Task: estimate the PBEsol result for TiMoSi (Fmmm) (remark: without LO-TO splitting).
Answer: highest Γ-point phonon frequency 472 1/cm

Q: What does WC give for zinc-blende AlAs (F-43m) (+0.5% biaxial strain in the (111) plane)?
A: The calculated E_gap is 1.31 eV.
Measurements on unstrained AlAs (F-43m) find a band gap of 2.23 eV (4 K).

Q: What does PBEsol give for ordered Sn0.5Ge0.5 (No. 53) (+2% strain along [010], no Poisson relaxation)?
A: The minimum optical phonon frequency ω_min at the Γ point (imaginary modes negative) is 34.80 1/cm.

Q: What does evGW@r2SCAN give for Mg4PbSe3Te2 (No. 8)?
A: The calculated E_gap is 3.04 eV.

Q: What does PBEsol give for AuCdNiSr (No. 160) (+3% biaxial strain parallel to (11-20))?
A: The electronic DOS in a window of about ±0.2 eV centered on the Fermi energy is 0.476 states/eV per atom, the ⟨vF⟩ is 5.252 10⁵ m/s and the mean in-plane stress σ∥ (positive = tensile) is 1.971 GPa.

Task: estimate the vdW-DF-cx result for Ga3AlN3As (Pm) (+1.2% biaxial strain in the (001) plane).
Answer: electronic DOS in a window of about ±0.2 eV centered on the Fermi energy 0.047 states/eV per atom

Task: estimate the r2SCAN result for V3Zn6Al2Ga (C2/m) (-2.25% biaxial strain in the (001) plane, other dimensions held).
Answer: average nearest-neighbor distance ⟨dNN⟩ 2.599 angstrom, min. Al–1NN distance 2.602 angstrom and longest center-to-vertex distance in the Al coordination polyhedron 2.677 angstrom

Q: What does vdW-DF-cx give for CuGaZr (No. 216)?
A: The volume is 17.4 Å³ per atom.

Q: What does HSE06 give for ZnSiAs2 (R3m) (at 4.5 GPa)?
A: The calculated E_gap is 0.00 eV.
In experiments on ZnSiAs2 (I-42d) at ambient pressure, the band gap is 1.7 eV.

Q: What does optB88-vdW give for Rb2LuGaBr6 (R-3)?
A: The volume is 36.0 Å³ per atom.

Q: What does r2SCAN give for GeNbTi (No. 139)?
A: The electronic DOS in a window of about ±0.4 eV centered on the Fermi energy is 0.614 states/eV per atom.

Task: estimate the PET-OMat-S (machine-learned potential) result for MgMoRh2 (No. 123).
Answer: minimum optical phonon frequency ω_min at the Γ point (imaginary modes negative) 131.7 1/cm

Task: estimate the HSE06+BSE result for CaZrGeO5 (C2/c) (+0.8% biaxial strain in the (001) plane).
Answer: refractive index n at 589 nm with electron-hole interaction 2.007

Task: estimate the MACE-MPA-0+D3(BJ) (machine-learned potential) result for AlBa2BiO6 (No. 225).
Answer: minimum optical phonon frequency ω_min at the Γ point (imaginary modes negative) 98.14 1/cm

Task: estimate the vdW-DF3-opt1 result for HfTe3 (P21/m).
Answer: formation enthalpy -0.64 eV/atom

Task: estimate the MACE-MPA-0 (machine-learned potential) result for Zr2Ta2CoIrSi4 (C222).
Answer: θD^el 314.5 K

Q: What does HSE12 give for Nb2CSi (P63/mmc)?
A: The volume is 13.6 Å³ per atom.

Task: estimate the AM05 result for Cu4Fe2SiGeS8 (Pm).
Answer: total magnetic moment per atom 0.50 μB per atom

Task: estimate the AM05 result for Zr2AgGa (P4/mmm).
Answer: electronic DOS in a window of about ±0.2 eV centered on the Fermi energy 0.818 states/eV per atom and ⟨vF⟩ 3.864 10⁵ m/s

Task: estimate the MACE-MPA-0 (machine-learned potential) result for CdHf2MgO6 (No. 38).
Answer: formation enthalpy -2.88 eV/atom

Task: estimate the HSE06 result for Hf2Pd (No. 139).
Answer: formation enthalpy -0.58 eV/atom

Q: What does LDA give for HfPd (No. 129) (remark: doubtful)?
A: The ⟨vF⟩ is 2.563 10⁵ m/s.

Q: What does r2SCAN give for wurtzite-stannite Ag2S4SiZn?
A: The minimum optical phonon frequency ω_min at the Γ point (imaginary modes negative) is 34.90 1/cm, the one-third of the trace of the high-frequency dielectric tensor is 5.812 and the n_avg (long-wavelength limit, mean over directions) is 2.411.

Task: estimate the PET-OMAD-S (machine-learned potential) result for AlHfSi (No. 189).
Answer: K0 127 GPa

Q: What does rev-vdW-DF2 give for BaCd2AuZn (I4mm) (on the lattice of BaMg2AuZn)?
A: The electronic DOS in a window of about ±0.2 eV centered on the Fermi energy is 0.601 states/eV per atom.

Q: What does r2SCAN give for AgMnAlTe3 (P1)?
A: The largest local spin magnetic moment μ_spin is 4.460 μB and the hole eff. mass (directional harmonic avg.) is 0.748 m_e.

Q: What does HSE06+BSE give for NaF (sodium fluoride) (No. 194)?
A: The lowest direct exciton binding energy is 2.125 eV, the energy of the lowest optically active exciton is 5.542 eV and the refractive index n at 589 nm with electron-hole interaction is 1.378.
As measured, NaF (Fm-3m) has an exciton binding energy of 800 meV (Frenkel exciton). As measured, NaF (villiaumite, Fm-3m) has a refractive index of 1.327 (at 589 nm).

Q: What does HSE06 give for Mo4GeC2Sb (P-6m2) (on the lattice of Nb4GeC2Sb)?
A: The calculated E_gap is 0.00 eV.

Q: What does PET-MAD-S 1.6 (machine-learned potential) give for BaPtZn (No. 187) (remark: without LO-TO splitting)?
A: The highest Γ-point phonon frequency is 173 1/cm.

Q: What does vdW-DF3-opt2 give for Y2PtPd (Fm-3m)?
A: The volume is 20.9 Å³ per atom.

Q: What does PBEsol give for MnCo2Pd (P4mm)?
A: The formation enthalpy is 0.07 eV/atom.

Task: estimate the SCAN result for Ba2HfN4Zr (No. 82).
Answer: volume 19.2 Å³ per atom